HInO2 in Pnnm; DFT-LDA; volume: 9.6 Å³/atom [lab value: HInO2 (Pmn21): volume = 9.80 Å³/atom (diffraction)]
MgGeO2 in P4mm, no. 99; DFT-LDA; volume: 13.2 Å³/atom
CoAuSb4 in C2/m; vdW-DF2; volume: 27.9 Å³/atom
GePbCSn in Pmm2, no. 25; DFT (PBEsol); volume: 23.8 Å³/atom
Pb2SbTaO6 in P4/mmm, no. 123, under an applied pressure of 8 GPa; DFT (PBEsol); volume: 13.6 Å³/atom
CaPb2 in P6_3/mmc, no. 194, -3% (0001) biaxial strain; r2SCAN+SOC; volume: 32.6 Å³/atom
Ta6AsP5 in P-62m, +2% uniaxial strain along [0001]; PET-OMat-S (machine-learned potential); volume: 16.2 Å³/atom
B2NP in P3m1, +3% uniaxial strain along [0001]; r2SCAN meta-GGA; volume: 9.0 Å³/atom